Computed values

At the optB88-vdW level, tetragonal Ga2BAs2Sb (space group I-4m2) (remark: doubtful) shows a DOS near EF (about ±0.2 eV) of 0.036 states/eV per atom. According to DFT (PBEsol), trigonal AlInPSb (space group P3m1) has a volume per atom of 27.2 Å3/atom. At the PBE0 level, zinc-blende BP (+1.2% uniaxial strain along [111]) shows a theoretical energy band gap of 2.80 eV. In experiments on unstrained BP (zinc blende, F-43m), the band gap is 2.0 eV. At the DFT (PBEsol) level, TaW3 (space group Cmmm) shows a heat of formation of -0.06 eV per atom. At the DFT (PBEsol) level, rhombohedral GaBP2 (space group R3m) (+1.5% uniaxial strain along [11-20]) shows a polycrystalline shear modulus in the Voigt-Reuss-Hill approximation of 79.17 GPa, a Young's modulus E in the Hill approximation of 190.8 GPa, a strain-induced change in total energy of 1.894 meV per atom, a uniaxial stress σ (positive in tension) of 2.700 GPa and a Poisson's ratio νH in the Hill approximation of 0.205. According to hybrid DFT (HSE06), tetragonal InTlSe2 has a theoretical min. direct gap of 1.244 eV. When InTlSe2 (I4/mcm) is measured, the smallest direct gap is 1.36 eV (TlSe type, single crystal, forbidden direct transition fit, optical absorption). At the DFT-LDA level, tetragonal ordered Sc0.5Al0.5N (space group P4/mmm) shows a volume per atom of 9.7 Å3/atom. According to LDA (VWN), hexagonal SiC (space group P-6m2) (-1.5% biaxial strain in the (0001) plane, other dimensions held) has a theoretical energy band gap of 1.69 eV. As measured, unstrained SiC (4H polytype, P63mc) has a band gap of 3.26 eV.